{"formula": "SiGe", "sg": "I212121, orthorhombic", "xc": "DFT (PBEsol)", "remark": "without LO-TO splitting", "highest zone-center phonon [cm⁻¹]": 472, "experiment": "Si0.5Ge0.5 (diamond-type random alloy, Fd-3m): highest zone-centre phonon = 490 cm⁻¹ (film, 300 K, Raman scattering)"}
{"formula": "Ge3C", "sg": "P-4m2, tetragonal", "xc": "GFN1-xTB (tight binding)", "remark": "without LO-TO splitting", "highest zone-center phonon [cm⁻¹]": 442}
{"formula": "PdNi3", "sg": "Cmmm, orthorhombic", "xc": "DFT (PBEsol)", "remark": "without LO-TO splitting", "highest zone-center phonon [cm⁻¹]": 301}
{"formula": "zincblende HgSe", "sg": "F-43m, cubic", "case": "+1.2% biaxial strain in the (111) plane", "xc": "DFT (PBEsol)", "remark": "without LO-TO splitting", "highest zone-center phonon [cm⁻¹]": 125, "experiment": "unstrained HgSe (F-43m): highest zone-centre phonon = 133 cm⁻¹ (90 K, Raman scattering)"}
{"formula": "In3AlB2N6", "sg": "P31m, trigonal", "xc": "PET-OMat-S (machine-learned potential)", "remark": "without LO-TO splitting", "highest zone-center phonon [cm⁻¹]": 1022}
{"formula": "WMoO4", "sg": "P-6m2, hexagonal", "xc": "PBE+D3(BJ)", "remark": "without LO-TO splitting", "highest zone-center phonon [cm⁻¹]": 719}
{"formula": "ZnCdO2", "sg": "P4/mmm", "case": "+3.6% biaxial strain in the (100) plane", "xc": "MACE-MPA-0 (machine-learned potential)", "remark": "without LO-TO splitting", "highest zone-center phonon [cm⁻¹]": 387}
{"formula": "ZrTaV2Si4", "sg": "Pmmm, orthorhombic", "xc": "MACE-MPA-0 (machine-learned potential)", "remark": "without LO-TO splitting", "highest zone-center phonon [cm⁻¹]": 363}
{"formula": "Ti2NBr", "sg": "Pmm2", "xc": "MACE-MPA-0 (machine-learned potential)", "remark": "without LO-TO splitting", "highest zone-center phonon [cm⁻¹]": 351}
{"formula": "marcasite-type FeP2", "xc": "r2SCAN meta-GGA", "remark": "without LO-TO splitting", "highest zone-center phonon [cm⁻¹]": 497}
{"formula": "WMoTe4", "sg": "Pmma, orthorhombic", "xc": "rVV10", "remark": "without LO-TO splitting", "highest zone-center phonon [cm⁻¹]": 265}
{"formula": "Al3PAs2", "sg": "Imm2", "case": "at 1.5 GPa", "xc": "DFT (PBEsol)", "remark": "without LO-TO splitting", "highest zone-center phonon [cm⁻¹]": 428}